Computed values

Measurements on AlTi3 (P63/mmc) find a formation enthalpy of -100 kJ/mol. We ran r2SCAN on D019 AlTi3 (remark: doubtful: it includes the strain energy of another functional's geometry) and found that its formation energy per atom is -0.30 eV/atom. We ran optB88-vdW on Bi substituting for Sn in Au2ZnSnTe4 (I-42m) (1 in 4) and found that its density of states within about 0.4 eV of the Fermi energy is 0.295 states/eV per atom. We ran MACE-MPA-0 (machine-learned potential) on the CsCl-type RuSc (110) surface (11.3 Å thick layer) and found that its surface energy σ is 1.81 J m-2. We ran PBE+D3(BJ) on In3GaTe2Se2 (P3m1) and found that its unit-cell edge length a is 4.123 angstrom and its lattice parameter c is 16.73 angstrom. We ran r2SCAN on monoclinic ZrHfLaNaO6 (Cm) and found that its average distance from Zr to its 6 nearest neighbors is 2.097 angstrom and its average distance from Hf to its 6 nearest neighbors is 2.072 angstrom. When A15 GaNb3 is calculated with PBEsol, the density of states within about 0.4 eV of the Fermi energy is 1.273 states/eV per atom. When a slab model of the (0001) surface of Ti (approximately 14 Å thick, with Ag on the outermost Ti sites) is calculated with PBE, the mean nearest-neighbour distance is 2.832 angstrom, the thickness t measured between outermost atomic centres is 11.50 angstrom and the first-neighbor distance from a substitutional site to the film's host atoms is 2.873 angstrom. We ran PET-OMat-S (machine-learned potential) on TiNbRu2 (P4/mmm) and found that its formation energy per atom is -0.46 eV/atom. When the (11-20) surface of LiCrPBr (P3m1) (3.5 Å film) is calculated with PBE, the WF is 4.82 eV. As measured, In2Te3 (R-3m) has a = 4.27, c = 29.65 Å (tetradymite type, high-pressure phase). As measured, In2Te3 (sphalerite, F-43m) has a density of 5.8 g/cm³ (high-temperature form). We ran PBE+D3(BJ) on In2Te3 (R-3m) and found that its unit-cell edge length a is 4.272 angstrom, its lattice parameter c is 28.19 angstrom, its mass per unit volume is 6.848 g/cm³, its mean nearest-neighbour distance is 2.942 angstrom and its mean interlayer spacing ⟨d⟩ is 9.396 angstrom. When the orthorhombic B3Sb2As (100) surface (Imm2) (3.6 Å thick layer) is calculated with optB86b-vdW, the electron affinity (EA) is 4.24 eV. When rhombohedral LaCeH4 (R-3m) is calculated with PBEsol (remark: doubtful), the density of states within about 0.4 eV of the Fermi energy is 1.138 states/eV per atom and the spin polarization ratio near the Fermi energy is 59.00 %. We ran MACE-MPA-0 (machine-learned potential) on cubic RuMo (Pm-3m) and found that its volume is 15.0 Å^3/atom. We ran HSEsol on hexagonal CuSc3S3TeSe (P-6) (remark: doubtful: it includes the strain energy of another functional's geometry) and found that its energy relative to the composition-weighted average of Sc3CuS3Se2 and Sc3CuS3Te2 in their P-62m forms is -3.785 meV/atom. We ran PBE on trigonal CrRe2 (P-3m1) and found that its density of states within about 0.2 eV of the Fermi energy is 1.105 states/eV per atom. We ran PET-OMAD-S (machine-learned potential) on a substitutional S impurity at the Sb site (next to 1 Cd and 3 Sn) in rhombohedral SnCdSb2 (R3m) (1/14 substitution) and found that its ΔE_sub is -0.07 eV. When the (100) surface of RbMnTe2 (I-4m2) (4.3 Å film) is calculated with PBEsol, the density of states within about 0.2 eV of the Fermi energy is 0.316 states/eV per atom, the spin polarization ratio near the Fermi energy is 93.76 % and the largest local magnetic moment (spin contribution) is 3.652 μ_B. We ran HSE06@PBE on an ultrathin sheet of monoclinic ordered Cd0.5Zn0.5Cl2 (C2/m) (1 ML) and found that its electron affinity (EA) is 3.33 eV. We ran LDA on the orthorhombic WP (100) surface (5.7 Å thick layer) and found that its surface energy σ is 2.62 J m-2. When tetragonal CuCoAl2 (P4/mmm) is calculated with PBEsol, the volume is 12.1 Å^3/atom. When a substitutional Sb impurity at the S site in trigonal VS2 (P-3m1) (5.56% Sb doping) is calculated with PBE+D3(BJ), the density of states within about 0.4 eV of the Fermi energy is 0.608 states/eV per atom. When an ultrathin sheet of W3MoS4Te4 is calculated with PBE (remark: doubtful), the electron affinity (EA) is 4.59 eV. When hexagonal Re (P6_3/mmc) is calculated with PBE, the density of states within about 0.4 eV of the Fermi energy is 0.737 states/eV per atom. We ran LDA on the orthorhombic NbTiSi4 (010) surface (Amm2) (7.0 Å thick layer) and found that its WF is 4.79 eV. We ran PBE+D3(BJ) on a substitutional Sb impurity at the Mo site (site 2 of 2) in orthorhombic ordered W0.25Mo0.75S2 (Imm2) (1/6 substitution) (remark: doubtful: the moment doesn't fit the electron count, so bands are partly filled on this k-mesh) and found that its total spin moment per cell is 0.747 μ_B and its largest local magnetic moment (spin contribution) is 0.162 μ_B. We ran PBE on neutral interstitial N in hexagonal NbZrN2 (P-6m2) (36-atom supercell, referenced to the pure elements) (remark: doubtful: it includes the strain energy of another functional's geometry) and found that its formation energy is 4.15 eV. We ran r2SCAN+rVV10 on orthorhombic Ta2F (Fmmm) and found that its density of states within about 0.4 eV of the Fermi energy is 0.621 states/eV per atom. When a neutral P monovacancy (next to 1 Cu and 3 Si) in trigonal CuSi2P3 (P3m1) (24-atom host supercell) is calculated with PBE, the density of states within about 0.4 eV of the Fermi energy is 0.301 states/eV per atom. When the (010) surface of hessite (Ag2Te) (8.8 Å thick layer) is calculated with PBEsol, the mean nearest-neighbour distance is 2.724 angstrom, the geometric slab thickness excluding atomic radii is 7.927 angstrom and the separation of the closest pair of atoms is 2.693 angstrom. When rhombohedral GaInNAs (R3m) is calculated with PET-OMat-S (machine-learned potential), the modulus of rigidity (Hill average) is 14.72 GPa, the aggregate Young's modulus Y (VRH) is 41.13 GPa, the elastic tensor component C11 is 70.56 GPa, the elastic tensor component C12 is 53.38 GPa, the elastic tensor component C13 is 61.61 GPa and the elastic tensor component C33 is 143.5 GPa. We ran PBEsol on MoFePt2 (P4/mmm) and found that its lowest zone-center optical phonon frequency (negative if imaginary) is 92.85 cm-1. When a neutral Si monovacancy (site 2 of 4) in trigonal ordered Si0.5Ge0.5 (P3m1) (32-atom cell, Ge-rich growth conditions) is calculated with PBE (remark: doubtful: the cell, or its vacuum, may be too small for this result), the formation energy is 2.67 eV.